TlInSe2 in I-4m2 by r²SCAN+rVV10 => heat of formation -0.63 eV per atom
alpha-ThSi2-type lanthanum digermanide in I4_1/amd by DFT (r2SCAN) => heat of formation -0.75 eV per atom
Cs3V7O16 in Cm by r²SCAN+U => heat of formation -2.46 eV per atom
Mg2VO3 in Cm by DFT (r2SCAN) => heat of formation -2.71 eV per atom
NaTiCl4 in P2_1/c by r²SCAN+rVV10 => heat of formation -2.02 eV per atom
lithium boron nitride in C2/m by r²SCAN+rVV10 => heat of formation -0.96 eV per atom; vs measured: Li3BN2 (P42/mnm): formation enthalpy = -534.5 kJ/mol (high-temperature oxide melt drop solution calorimetry)
Ba(OH)Cl·2H2O in P4/nmm by r²SCAN+rVV10 => heat of formation -1.59 eV per atom; vs measured: BaCl2Ba(OH)2(H2O)4 (phase not stated): formation enthalpy = -1.5741 eV/atom (298 K)
alpha-chromium tetrafluoride by r²SCAN+rVV10 => heat of formation -2.72 eV per atom; vs measured: formation enthalpy = -1203 kJ/mol, or -2.493 eV per atom (give or take 0.027, at 298 K, from gas-phase and heterogeneous equilibria)